[PBEsol] IrCu3(100) surface (P4/nmm, no. 129), film thickness 5.4 Å: WF = 4.8 eV
[rev-vdW-DF2] SrCa3Pt (Pm-3m, no. 221): ΔE_f = -0.4 eV/atom
[r2SCAN] SrMgZn2(11-20) surface (R-3m, no. 166), film thickness 9.2 Å: WF = 3.5 eV
[r2SCAN+rVV10] Ba2MnAs2O8 (P-1, no. 2), neutral vacant O site (Va_O) (site 2 of 4), 26 atoms/cell (remark: doubtful: it relaxed to a cell whose proportions differ from the given one's by over 8%): theoretical largest E_g near the Fermi energy = 2.200 eV, theoretical energy of the lowest unoccupied state relative to the highest occupied state = 2.200 eV
[PBEsol] PdZnIn4(101) surface (P4/mmm, no. 123), film thickness 14.8 Å: theoretical band gap = 0.0 eV
[PBEsol+DMFT] Li2CoGeS4 (Pc): largest lasting magnetic moment of any d shell in the paramagnetic regime = 2.812 μ_B, largest unscreened (instantaneous) d-shell local moment = 2.854 μ_B
[r2SCAN] Sr2CuWO6 (I4/m): volume = 12 Å3/atom; vs measured: volume = 12.40 Å³/atom (diffraction)
[PET-MAD-S 1.6 (machine-learned potential)] HfTi4C5 (I4/m, no. 87), neutral vacant Ti site (Va_Ti), 40 atoms per supercell, pure elements as reference: ΔE_f = 8.9 eV
[rev-vdW-DF2] Hf3Pt2S3Se7 (P3m1, no. 156), neutral vacant Hf site (Va_Hf) (site 1 of 3), 45 atoms per supercell, pure elements as reference: ΔE_f = 6.6 eV
[PET-OMat-S (machine-learned potential)] TeI4 (P-1, no. 2), neutral vacant I site (Va_I) (site 3 of 4), 30-atom supercell, I-rich conditions (remark: doubtful: it includes the strain energy of another functional's geometry): ΔE_f = 0.9 eV
[HSE06] BaSr2RhO5 (Immm, no. 71): theoretical band gap = 0.0 eV
[r2SCAN] Mg2Zn3S2Te3 (R3m), (11-20) surface, 6.3 Å film: specific surface energy = 0.4 J/m²
[SevenNet-l3i5 (machine-learned potential)] RbCr5S8 (C2/m, no. 12): volume = 19 Å3/atom; vs measured: volume = 18.40 Å³/atom (diffraction)
[r2SCAN+D3(BJ)-ATM] BaAgBi(100) surface (P4/nmm, no. 129), film thickness 12.4 Å: ionization potential = 3.1 eV
[HSE06] La2Ag3Cu2 (C2/m, no. 12), Pb at the Ag position (Pb_Ag) (11-fold site), substituted fraction x = 1/12: substitutional energy = -0.4 eV
[r2SCAN-L] HfTi3N (Amm2, no. 38) (remark: doubtful: it includes the strain energy of another functional's geometry): mixing energy relative to Ti4N and Hf4N in the Cmmm structure = 29.61 meV atom⁻¹